## CdHgSSe [P3m1]
MACE-MPA-0 (machine-learned potential) results
wavenumber of the lowest-lying optical phonon at the Brillouin zone centre (negative if imaginary): 28.69 cm^-1

## NbW5 [#65]
rVV10 results
average DOS within approximately ±0.2 eV of the Fermi level: 0.411 states/eV per atom

## ordered Sn0.3125Ge0.6875 [#156]
PBEsol results
V/N: 26 Å³/atom

## fluorite HfO2
PBE results
V/N: 11 Å³/atom
lab value: volume = 11.15 Å³/atom (diffraction)

## ScBiO2Se [I4mm]
MACE-MPA-0+D3(BJ) (machine-learned potential) results
wavenumber of the lowest-lying optical phonon at the Brillouin zone centre (negative if imaginary): 64.77 cm^-1

## BaCaO6Ti2 [#99]
PW91 results
Young's modulus (Voigt–Reuss–Hill average): 96.96 GPa
elastic modulus C11: 303.4 GPa
elastic modulus C12: 73.22 GPa
elastic modulus C13: 69.31 GPa
elastic modulus C33: 75.82 GPa

## W3MoSi8 [P2/m], +1.6% uniaxial strain along [001]
PBE results
average DOS within approximately ±0.4 eV of the Fermi level: 0.131 states/eV per atom

## AlBiO4 [P3121]
MACE-MPA-0 (machine-learned potential) results
formation energy from the elements: -1.7 eV per atom

## GeO2 [#15], +1% biaxial strain in the (001) plane
PBEsol results
strain energy: 0.353 meV/atom
average in-plane stress (tensile positive): 0.687 GPa

## CuPt-ordered In0.5Ga0.5Sb, -2.25% biaxial strain in the (0001) plane
PBE results
remark: without LO-TO splitting
ω_max(Γ): 201 cm^-1

## CoCu [#25], +1.5% biaxial strain in the (001) plane
PET-OMat-S (machine-learned potential) results
strain energy: 4.800 meV/atom
average in-plane stress (tensile positive): 4.452 GPa

## PbCd2S3 [Imm2]
SevenNet-l3i5 (machine-learned potential) results
wavenumber of the lowest-lying optical phonon at the Brillouin zone centre (negative if imaginary): 26.04 cm^-1

## LuO4Ta [#4]
HSE06 results
calculated energy gap: 4.8 eV

## NbS4W [#8], +2.4% biaxial strain in the (100) plane
PBE+D3(BJ) results
cell length a: 11.84 Å
b: 3.308 Å
lattice parameter c: 5.744 Å
mass per unit volume: 6.064 g/cm^3
average distance from each atom to its closest neighbor: 2.431 Å
shortest S–X distance (X in the first shell): 2.418 Å

## ordered Hf0.5Ti0.5O2 [#65]
PBEsol+U results
total energy with respect to the P4/mmm structure: -119.9 meV/atom

## wurtzite InP [P63mc]
HSE06 results
calculated minimum vertical band gap: 1.452 eV
lab value: InP (P63mc): band gap = 1.42 eV (nanostructure, 300 K, photoluminescence)